CsGeClI2 [P4/mmm]
functional: vdW-DF-cx
calculated Eg^dir: 0.349 eV

KCdCl3 [Pm-3m]
functional: r2SCAN0
calculated Eg^dir: 5.077 eV

BaAg2TiSe4 [I222], biaxial ε∥ = -2%, (001) plane
functional: DFT-PBE
remark: doubtful: the gap is so narrow that the bands may be crossed or inverted
calculated Eg^dir: 0.063 eV

Zr2N2ClBr [Pmm2]
functional: DFT (LDA)
calculated Eg^dir: 1.752 eV

tungsten sulfide selenide [P-6m2], biaxial ε∥ = +1.2%, (0001) plane
functional: HSE06@PBE
calculated Eg^dir: 1.825 eV
measured: WSeS (alloy, P63/mmc): optical gap = 1.77 eV (1 layer, micro-photoluminescence peak)

PbCd2ZnSe4 [P3m1], at 6 GPa
functional: HSE06@PBE
calculated Eg^dir: 1.870 eV

marcasite-type OsAs2
functional: GW (G0W0@PBE)
calculated Eg^dir: 1.258 eV

MgZnCl4 [P2/m]
functional: PBEsol+D3
calculated Eg^dir: 4.631 eV

zinc-blende lithium bromide
functional: PBE0@PBE
calculated Eg^dir: 6.912 eV
measured: LiBr (Fm-3m): band gap = 7.9 eV

Cs2HgO2 [I4/mmm], +2% biaxial strain in (001), no Poisson relaxation
functional: PBE0@PBE
calculated Eg^dir: 4.306 eV

Mg2STe [P3m1]
functional: DFT-r2SCAN
calculated Eg^dir: 2.122 eV

aluminium nitride [P-6m2]
functional: HSE06@PBE
calculated Eg^dir: 2.764 eV
measured: AlN (F-43m): smallest direct gap = 5.93 eV (film, spectroscopic ellipsometry)

Na4SSe [P4/mmm], biaxial ε∥ = +1%, (001) plane
functional: DFT-PBEsol
calculated Eg^dir: 2.140 eV

CdZnSnO4 [Imma], biaxial ε∥ = +1.6%, (010) plane
functional: DFT-PBEsol
calculated Eg^dir: 0.362 eV

In4P2AsSb [P-4m2], +1.5% biaxial strain in the (001) plane
functional: DFT-r2SCAN
calculated Eg^dir: 0.207 eV

W2Se3S, sheet, +1% biaxial strain in its plane
functional: HSE06@PBE
calculated Eg^dir: 1.947 eV